Crystal; Space group; Case; Functional; Remark; Highest zone-center phonon frequency [cm⁻¹]; measured
Rb2VCl3F; Immm; -; r²SCAN; "not the ground state; without LO-TO splitting"; 359; -
LaCu₂InO₄; P3̄m1; -; HISS+SOC; without LO-TO splitting; 734; -
Li₂RuIn; F4̄3m; -; HSE12; without LO-TO splitting; 391; -
zinc-blende HgSe; F-43m; -1% uniaxial strain along [111]; PBEsol; without LO-TO splitting; 127; unstrained HgSe (F-43m): highest zone-centre phonon 132 cm⁻¹ (far-infrared reflectivity)
V₂NbMo; P4/mmm; -; r²SCAN; without LO-TO splitting; 280; -
InGa₃P₂Sb₂; P4̄m2; -1% (001) biaxial strain; PET-MAD-S 1.6 (machine-learned potential); without LO-TO splitting; 334; -
magnesium polonide; F4̄3m; -; PBEsol; without LO-TO splitting; 217; -
β-germanium nitride; P6₃/m; -2% (101̄0) biaxial strain; r²SCAN; without LO-TO splitting; 947; unstrained Ge3N4 (Fd-3m): highest zone-centre phonon 854 cm⁻¹ (polycrystal, Raman)